{"compound": "Cd3SSe2", "space_group": "P-3m1, No. 164", "method": "RPBE", "remark": "doubtful: it includes the strain energy of another functional's geometry", "heat of formation [eV per atom]": -0.46}
{"compound": "Pt3Se4Te2", "space_group": "P3m1, No. 156", "method": "LDA", "heat of formation [eV per atom]": -0.31}
{"compound": "MoNbSe4", "space_group": "Pmmn, No. 59", "system": "nanosheet, 1-layer slab", "method": "PBE+D3(BJ)", "heat of formation [eV per atom]": -0.63}
{"compound": "NbTaO5", "space_group": "C2/m, No. 12", "method": "r²SCAN", "heat of formation [eV per atom]": -2.97}
{"compound": "Sn3MgO4", "space_group": "Pmm2, No. 25", "system": "nanosheet, 1-layer slab", "method": "rev-vdW-DF2", "heat of formation [eV per atom]": -1.62}
{"compound": "Zn6Sr3Sb2As4", "space_group": "C2/m, No. 12", "method": "PET-OMAD-S (machine-learned potential)", "heat of formation [eV per atom]": -0.59}
{"compound": "Hg2ZnS2Se", "space_group": "P1, No. 1", "method": "PBEsol", "heat of formation [eV per atom]": -0.38}
{"compound": "BiAu3Ag2", "space_group": "R32, No. 155", "method": "LDA", "remark": "doubtful: it relaxed to a cell whose proportions differ from the given one's by over 8%", "heat of formation [eV per atom]": 0.07}
{"compound": "TiIrSi2", "space_group": "P21/m", "method": "r²SCAN", "remark": "doubtful: it includes the strain energy of another functional's geometry", "heat of formation [eV per atom]": -0.63}
{"compound": "Ca3AsPO8", "space_group": "R3m, No. 160", "method": "PBE", "heat of formation [eV per atom]": -2.43}
{"compound": "ordered Sb2Te2.5Se0.5", "space_group": "Cm, No. 8", "method": "PBE+D3(BJ)", "remark": "doubtful: it includes the strain energy of another functional's geometry", "heat of formation [eV per atom]": -0.14}
{"compound": "rock salt NiH", "method": "WC", "remark": "doubtful: it includes the strain energy of another functional's geometry", "heat of formation [eV per atom]": -0.11, "observed": "formation enthalpy = -4.4 kJ/mol"}
{"compound": "GaAl5In2As8", "space_group": "Imm2, No. 44", "method": "PET-OMat-S (machine-learned potential)", "heat of formation [eV per atom]": -0.38}
{"compound": "B2 CoSi", "method": "MACE-MPA-0 (machine-learned potential)", "heat of formation [eV per atom]": -0.44, "observed": "CoSi (P213): formation enthalpy = -100 kJ/mol, or -0.52 eV/atom (298 K)"}
{"compound": "Al3NiPt", "space_group": "P3m1, No. 156", "method": "PBE", "heat of formation [eV per atom]": -0.78}
{"compound": "ordered GaTe0.5S0.5", "space_group": "R3m, No. 160", "system": "nanosheet, 1-layer slab", "method": "SCAN", "remark": "doubtful: it includes the strain energy of another functional's geometry", "heat of formation [eV per atom]": -0.48}
{"compound": "Mg3CdSeTe3", "space_group": "Pmm2, No. 25", "method": "LDA", "heat of formation [eV per atom]": -0.77}
{"compound": "YCBr", "space_group": "C2/m, No. 12", "method": "PBE", "remark": "doubtful: it includes the strain energy of another functional's geometry", "heat of formation [eV per atom]": -1.20}
{"compound": "ZrMgN2", "space_group": "R-3m, No. 166", "method": "PBE", "heat of formation [eV per atom]": -1.39}
{"compound": "orthorhombic SnSe", "space_group": "Pnma, No. 62", "method": "rev-vdW-DF2", "heat of formation [eV per atom]": -0.47, "observed": "formation enthalpy = -88.7 kJ/mol, or -0.45966 eV/atom"}
{"compound": "Sn2ZnO3", "space_group": "P21/m", "system": "sheet, 1 layer", "method": "PBE+D3(BJ)", "heat of formation [eV per atom]": -1.14}
{"compound": "Zn2CdMgO4", "space_group": "Amm2, No. 38", "method": "PBE", "heat of formation [eV per atom]": -1.59}
{"compound": "ZrTiO4", "space_group": "Pmc21", "method": "PBEsol", "heat of formation [eV per atom]": -3.18, "observed": "ZrTiO4 (orthorhombic alpha-PbO2 type, disordered, Pbcn): formation enthalpy = -2015 kJ/mol (powder, 298 K, oxide-melt solution calorimetry with tabulated oxide enthalpies)"}
{"compound": "Al2Ru4NbTi", "space_group": "R-3m, No. 166", "method": "PET-MAD-S 1.6 (machine-learned potential)", "heat of formation [eV per atom]": -0.84}